First-principles data

HfNiSi₃(010) (Cmmm) (thickness t = 10.1 Å) was studied in r²SCAN, where its E_surf equals 1.87 J/m².
Within GGA-PBEsol, the (010) surface of BaCuSbSe3 (P21/m) (4.1 Å film) is found to have a CBM depth below vacuum of 2.96 eV.
Within mBJ, a neutral vacant H site (site 3 of 3) in SrMg₂H₆ (P4/mmm) (72-atom simulation cell) is found to have a total spin moment per cell of 1 μB and a largest single-site spin moment (m_max) of 0.034 μB.
Pt3Sn4 (R-3m) was studied in HSE, where its D(E) averaged from about 0.4 eV below to about 0.4 eV above E_F equals 0.265 states/eV per atom.
Within TASK, ordered Cd₀.₂Hg₀.₈S₀.₂Te₀.₈(100) (Imm2) (thickness t = 9.0 Å) is found to have an IP of 5.29 eV.
Within r2SCAN+rVV10, a Ru-for-Pt substitution (site 1 of 3) in Pt₃Al (P4/mbm) (on 1 of 24 sublattice sites) is found to have an energy of substitution of 1.20 eV.
La4Ru4SnGeSi2 (I4mm) was studied in SG4, where its volume per atom equals 21.8 Å^3/atom.
In experiments on Sr2OI2 (Ibam), a = 7.452, b = 12.983, c = 6.492 Å (re-indexing of a published X-ray powder pattern, on the paper's own axes). Sr₂OI₂ (Ibam) was studied in HSE, where its lattice parameter a equals 7.664 angstrom, its unit-cell edge length b equals 13.02 angstrom and its unit-cell parameter c equals 6.486 angstrom.
Within r²SCAN, a (111) film of niobium (slab thickness of about 11 Å) is found to have a D(E) averaged from about 0.2 eV below to about 0.2 eV above E_F of 0.785 states/eV per atom.
In₂Ga₂BAs₅(100) (I4̄m2) (thickness t = 7.9 Å) was studied in r²SCAN, where its calculated direct band gap equals 0.528 eV.
A La-for-Y substitution in YScIn₂N₄ (P2₁/m) (on 1 of 4 sublattice sites) was studied in HSE, where its energy of substitution equals 1.53 eV.
Within r²SCAN, C substituting for N (next to 2 Ge and 1 Hf) in HfGeN2O (Cm) (1 in 14) is found to have a total spin moment per cell of 1 μB.
A K-for-Sr substitution in ordered Sr₀.₁₂₅Ca₀.₈₇₅ (Fm3̄m) (on 1 of 4 sublattice sites) was studied in r²SCAN, where its energy of substitution equals 0.63 eV.
CaPdGa₂Ge(100) (I4mm) (thickness t = 8.2 Å) was studied in LDA (remark: doubtful: it includes the strain energy of another functional's geometry), where its E_surf equals 1.14 J/m².
NaNdO₂(001) (I4₁/amd) (thickness t = 5.3 Å) was studied in HSE, where its IP equals 4.14 eV.
Within r²SCAN, Ir₄CuPd₃ (C222) is found to have a D(E) averaged from about 0.4 eV below to about 0.4 eV above E_F of 0.958 states/eV per atom, a G_Hill of 117.6 GPa, a Young's modulus (Voigt–Reuss–Hill average) of 309.2 GPa, an energy of mixing ΔE_mix (reference states: IrCu and IrPd, both in space group I41/amd) of -13.99 meV/atom, a Poisson's ratio ν_H in the Hill approximation of 0.315 and a polycrystalline longitudinal elastic wave velocity v_l of 5.061 km s⁻¹.
A Mg-for-Ni substitution in L12 Ni₃Fe (Pm3̄m) (on 1 of 24 sublattice sites) was studied in HSE, where its D(E) averaged from about 0.4 eV below to about 0.4 eV above E_F equals 0.216 states/eV per atom, its spin polarisation near the Fermi level equals 2.37 % and its largest single-site spin moment (m_max) equals 3.508 μB.
Within r²SCAN, a neutral vacant Cu site (site 2 of 5) in LaCu₁₀In (Pmmm) (24-atom simulation cell) is found to have a D(E) averaged from about 0.4 eV below to about 0.4 eV above E_F of 0.395 states/eV per atom.
Within LDA, the (100) surface of YScSb (P4/nmm) (10.7 Å film) (remark: doubtful: it includes the strain energy of another functional's geometry) is found to have an E_surf of 1.40 J/m².
silver(II,III) oxide (P2₁/c) was studied in vdW-DF-C09, where its D(E) averaged from about 0.4 eV below to about 0.4 eV above E_F equals 0.479 states/eV per atom.
Within r2SCAN+SOC, a neutral vacant Hf site in Hf₃VC₄ (Pm3̄m) (supercell size: 32 atoms, reference: pure elements) (remark: doubtful: it includes the strain energy of another functional's geometry) is found to have a formation energy of 7.44 eV.
Ca3AuIn3Ge2 (P-62m) was studied in PET-MAD-S 1.6 (machine-learned potential), where its G_Hill equals 38.41 GPa, its Young's modulus (Voigt–Reuss–Hill average) equals 93.47 GPa, its C11 equals 101.5 GPa, its C12 equals 32.03 GPa, its C13 equals 29.17 GPa and its C33 equals 111.9 GPa.
Within SevenNet-0 (machine-learned potential), Cs₂SnHg₂Te₄ (C2/m) (remark: without LO-TO splitting) is found to have an ω_max(Γ) of 115 1/cm.
Within TM, a Be-for-Pt substitution in MgAgAs-type TiPtGe (on 1 of 8 sublattice sites) (remark: doubtful: it includes the strain energy of another functional's geometry) is found to have an energy of substitution of 3.21 eV.